First-principles data

LDA gives cubic platinum monogermanide (#216) (at a pressure of 4 GPa) an a-axis lattice constant of 5.450 angstrom, a density of 10.99 g cm⁻³, a mean nearest-neighbour distance of 2.360 angstrom and an avg. NN distance at the Pt site (4 neighbors) of 2.360 angstrom.
PBE+D3(BJ) predicts that monoclinic rhenium tungsten molybdenum telluride (Re2WMoTe8) (#6) (at a pressure of 6 GPa) has an a-axis lattice constant of 6.222 angstrom, a unit-cell parameter b of 3.360 angstrom, a unit-cell edge length c of 12.87 angstrom, a density of 10.40 g cm⁻³, a mean nearest-neighbour distance of 2.673 angstrom and a smallest first-neighbour distance of tellurium of 2.635 angstrom.
PBE predicts that tetragonal lead hafnium niobium oxide (Pb2HfNbO6) (#123) has an a-axis lattice constant of 4.116 angstrom, a unit-cell edge length c of 8.251 angstrom, a density of 9.286 g cm⁻³ and a mean nearest-neighbour distance of 2.219 angstrom.
PBEsol predicts that tetragonal perovskite barium titanate (under uniaxial strain of +1% in the [001] direction) has an a-axis lattice constant of 3.959 angstrom, a unit-cell edge length c of 4.111 angstrom, a density of 6.010 g cm⁻³, a mean nearest-neighbour distance of 2.085 angstrom, a smallest first-neighbour distance of barium of 2.790 angstrom and a d_max from Ba to its first coordination shell of 2.918 angstrom. As measured, unstrained BaTiO3 (P4mm) has a density of 6.02 g/cm³ (300 K). As measured, unstrained BaTiO3 (tetragonal perovskite, P4mm) has a = 3.992, c = 4.038 Å (300 K, high-resolution XRD).
PBE gives orthorhombic yttrium rhenium ruthenium silicide (YReRu2Si2) (#65) (under uniaxial strain of -1% in the [100] direction) an a-axis lattice constant of 5.523 angstrom, a unit-cell parameter b of 9.348 angstrom, a unit-cell edge length c of 3.792 angstrom, a density of 9.047 g cm⁻³, a mean nearest-neighbour distance of 2.562 angstrom and a smallest first-neighbour distance of rhenium of 2.489 angstrom.
PBEsol gives tetragonal CFTSe (#121) (under uniaxial strain of -0.5% in the [110] direction) an a-axis lattice constant of 5.658 angstrom, a unit-cell edge length c of 11.12 angstrom, a density of 5.760 g cm⁻³, a mean nearest-neighbour distance of 2.402 angstrom, a smallest first-neighbour distance of tin of 2.635 angstrom and a d_max from Sn to its first coordination shell of 2.639 angstrom. Experiment gives unstrained Cu2FeSnSe4 (tetragonal, I-42m) a = 5.694 Å and a density of 5.6 g/cm³.
PBEsol predicts that monoclinic SiGe (#11) has an a-axis lattice constant of 5.534 angstrom, a unit-cell parameter b of 3.923 angstrom, a unit-cell edge length c of 7.848 angstrom, a density of 3.927 g cm⁻³, a mean nearest-neighbour distance of 2.374 angstrom and a cell angle beta (conventional cell) of 90.04 °.
PBEsol predicts that tetragonal CdGa2GeN4 (#82) (biaxially strained by +0.75% in the (001) plane) has an a-axis lattice constant of 4.626 angstrom, a unit-cell edge length c of 9.161 angstrom, a density of 6.447 g cm⁻³, a mean nearest-neighbour distance of 1.947 angstrom, a smallest first-neighbour distance of germanium of 1.890 angstrom and a d_max from Ge to its first coordination shell of 1.890 angstrom.
PBEsol predicts that a free-standing 2D crystal of SbScSeTe2 has an a-axis lattice constant of 4.059 angstrom, a mean nearest-neighbour distance of 2.866 angstrom and a thickness excluding van der Waals radii of 6.829 angstrom.
PBE+D3(BJ) gives monoclinic VPtSe2Te2 (#6) an a-axis lattice constant of 5.780 angstrom, a unit-cell parameter b of 3.736 angstrom, a unit-cell edge length c of 6.087 angstrom, a density of 8.327 g cm⁻³, a mean nearest-neighbour distance of 2.558 angstrom and a cell angle beta (conventional cell) of 90.82 °.
PBEsol gives orthorhombic scandium indium nitride (Sc2InN3) (#71) an a-axis lattice constant of 3.220 angstrom, a unit-cell parameter b of 4.539 angstrom, a unit-cell edge length c of 9.579 angstrom, a density of 5.853 g cm⁻³, a mean nearest-neighbour distance of 2.225 angstrom and a smallest first-neighbour distance of indium of 2.270 angstrom.
rev-vdW-DF2 gives orthorhombic tantalum niobium tungsten selenide (TaNbW2Se8) (#25) (biaxially strained by -1.6% in the (010) plane) an a-axis lattice constant of 3.319 angstrom, a unit-cell parameter b of 13.04 angstrom, a unit-cell edge length c of 5.758 angstrom, a density of 8.488 g cm⁻³, a mean nearest-neighbour distance of 2.563 angstrom and a smallest first-neighbour distance of tantalum of 2.573 angstrom.
r2SCAN gives monoclinic intermetallic Ru2GaBi (#4) an a-axis lattice constant of 5.103 angstrom, a unit-cell parameter b of 5.151 angstrom, a unit-cell edge length c of 5.109 angstrom, a density of 11.89 g cm⁻³, a mean nearest-neighbour distance of 2.575 angstrom and a cell angle beta (conventional cell) of 91.29 °.
rev-vdW-DF2 gives trigonal Ga2PCl (#156) an a-axis lattice constant of 3.879 angstrom, a unit-cell edge length c of 33.02 angstrom, a density of 3.177 g cm⁻³ and a mean nearest-neighbour distance of 2.500 angstrom.
PBEsol gives orthorhombic lanthanum aluminate (#74) an a-axis lattice constant of 5.339 angstrom, a unit-cell parameter b of 7.538 angstrom, a unit-cell edge length c of 5.362 angstrom, a density of 6.583 g cm⁻³, a mean nearest-neighbour distance of 2.010 angstrom and a smallest first-neighbour distance of aluminum of 1.899 angstrom. In experiments on LaAlO3 (pseudocubic perovskite, R-3c), the density is 6.51 g/cm³ (single crystal, 298 K).
PBEsol gives monoclinic HfSi5C3Ge3 (#6) an a-axis lattice constant of 7.431 angstrom, a unit-cell parameter b of 3.018 angstrom, a unit-cell edge length c of 8.413 angstrom, a density of 5.223 g cm⁻³, a mean nearest-neighbour distance of 2.047 angstrom and a cell angle beta (conventional cell) of 105.2 °.